Calculated properties

Q: What does PET-OMat-S (machine-learned potential) give for D022-MgAl3 [I4/mmm]?
A: The Hill shear modulus is 30.32 GPa, the Young's modulus E in the Hill approximation is 78.17 GPa, the c11 is 97.28 GPa, the c12 is 42.87 GPa, the c13 is 43.65 GPa and the c33 is 101.5 GPa.

Q: What does PET-MAD-S 1.6 (machine-learned potential) give for monoclinic Sr3Mg3SeTeS4 [C2]?
A: The Hill shear modulus is 30.46 GPa, the Young's modulus E in the Hill approximation is 76.72 GPa, the polycrystalline Poisson's ratio ν (Hill average) is 0.259, the aggregate compressional wave velocity VP is 4.965 km s⁻¹, the polycrystalline transverse sound velocity is 2.831 km s⁻¹ and the ΘD (elastic) is 322.9 K.

Task: estimate the PET-OMAD-S+D3(BJ) (machine-learned potential) result for rhombohedral Cd3Mg2Se4Te [R3m].
Answer: Hill shear modulus 12.26 GPa, Young's modulus E in the Hill approximation 34.02 GPa, c11 71.74 GPa, c12 43.03 GPa, c13 36.55 GPa and c33 75.54 GPa

Task: estimate the GGA-PBEsol result for hexagonal RbKNaAs [P63mc].
Answer: Hill shear modulus 9.54 GPa, Young's modulus E in the Hill approximation 23.81 GPa, c11 32.32 GPa, c12 11.14 GPa and c13 9.00 GPa

Q: What does MACE-MPA-0 (machine-learned potential) give for CdTiN2 [I-42d]?
A: The Hill shear modulus is 47.07 GPa, the Young's modulus E in the Hill approximation is 127.0 GPa, the c11 is 193.8 GPa, the c12 is 113.8 GPa, the c13 is 120.2 GPa and the c33 is 172.8 GPa.

Task: estimate the PET-OMat-S (machine-learned potential) result for trigonal In2Al4Sb3As3 [P3m1].
Answer: Hill shear modulus 23.33 GPa, Young's modulus E in the Hill approximation 60.31 GPa, c11 76.17 GPa, c12 33.42 GPa, c13 29.50 GPa and c33 100.8 GPa

Task: estimate the MACE-MPA-0 (machine-learned potential) result for monoclinic Zr2CoGe2 [C2/m].
Answer: Hill shear modulus 79.66 GPa, Young's modulus E in the Hill approximation 201.1 GPa, polycrystalline Poisson's ratio ν (Hill average) 0.263, aggregate compressional wave velocity VP 5.728 km s⁻¹, polycrystalline transverse sound velocity 3.250 km s⁻¹ and ΘD (elastic) 418.2 K

Q: What does PET-MAD-S 1.6 (machine-learned potential) give for orthorhombic BaCaCdAs2 [Cmc21]?
A: The Hill shear modulus is 28.60 GPa, the Young's modulus E in the Hill approximation is 70.29 GPa, the polycrystalline Poisson's ratio ν (Hill average) is 0.229, the aggregate compressional wave velocity VP is 3.976 km s⁻¹, the polycrystalline transverse sound velocity is 2.357 km s⁻¹ and the ΘD (elastic) is 254.8 K.

Task: estimate the PET-OMat-S (machine-learned potential) result for orthorhombic HfTi2Ni4Sb4 [Ama2].
Answer: Hill shear modulus 55.10 GPa, Young's modulus E in the Hill approximation 141.0 GPa, polycrystalline Poisson's ratio ν (Hill average) 0.279, aggregate compressional wave velocity VP 4.780 km s⁻¹, polycrystalline transverse sound velocity 2.646 km s⁻¹ and ΘD (elastic) 328.3 K

Task: estimate the MACE-MPA-0 (machine-learned potential) result for La2ZnPtO6 [C2/m].
Answer: Hill shear modulus 31.18 GPa, Young's modulus E in the Hill approximation 87.03 GPa, polycrystalline Poisson's ratio ν (Hill average) 0.396, aggregate compressional wave velocity VP 4.728 km s⁻¹, polycrystalline transverse sound velocity 1.964 km s⁻¹ and ΘD (elastic) 281.1 K

Q: What does PET-OMat-S (machine-learned potential) give for ZrIr3B [Pm-3m]?
A: The Hill shear modulus is 71.94 GPa, the Young's modulus E in the Hill approximation is 196.9 GPa, the c11 is 399.5 GPa, the c12 is 175.9 GPa, the c44 is 53.15 GPa and the polycrystalline Poisson's ratio ν (Hill average) is 0.369.

Task: estimate the PET-OMat-S (machine-learned potential) result for CoNi3 [I4/mmm].
Answer: Hill shear modulus 95.81 GPa, Young's modulus E in the Hill approximation 246.4 GPa, c11 269.5 GPa, c12 153.3 GPa, c13 152.8 GPa and c33 269.1 GPa

Q: What does SG4 give for HgCd2Te3 [Imm2]?
A: The Hill shear modulus is 13.54 GPa, the Young's modulus E in the Hill approximation is 36.60 GPa, the polycrystalline Poisson's ratio ν (Hill average) is 0.352, the aggregate compressional wave velocity VP is 3.014 km s⁻¹ and the polycrystalline transverse sound velocity is 1.442 km s⁻¹.

Q: What does PET-MAD-S 1.6+D3(BJ) (machine-learned potential) give for PbTiO3 [P21/m]?
A: The Hill shear modulus is 34.91 GPa, the Young's modulus E in the Hill approximation is 84.74 GPa, the polycrystalline Poisson's ratio ν (Hill average) is 0.213, the aggregate compressional wave velocity VP is 3.767 km s⁻¹, the polycrystalline transverse sound velocity is 2.273 km s⁻¹ and the ΘD (elastic) is 304.1 K.
Measurements on PbTiO3 (P4mm) find a Young's modulus of 81 GPa (298 K). Measurements on PbTiO3 (perovskite, P4mm) find a Poisson's ratio of 0.2 (ceramic, approximate). Measurements on PbTiO3 (P4mm) find a Debye temperature of 337 K (polycrystal, calorimetric, specific heat).

Q: What does MACE-MPA-0+D3(BJ) (machine-learned potential) give for monoclinic HgAlInSe2Te2 [C2]?
A: The Hill shear modulus is 16.23 GPa, the Young's modulus E in the Hill approximation is 41.79 GPa, the polycrystalline Poisson's ratio ν (Hill average) is 0.288, the aggregate compressional wave velocity VP is 3.037 km s⁻¹, the polycrystalline transverse sound velocity is 1.658 km s⁻¹ and the ΘD (elastic) is 176.5 K.

Task: estimate the PET-OMat-S (machine-learned potential) result for tetragonal Y3Co2Zn [P4/mmm].
Answer: Hill shear modulus 28.06 GPa, Young's modulus E in the Hill approximation 74.06 GPa, c11 118.4 GPa, c12 46.51 GPa, c13 52.21 GPa and c33 84.33 GPa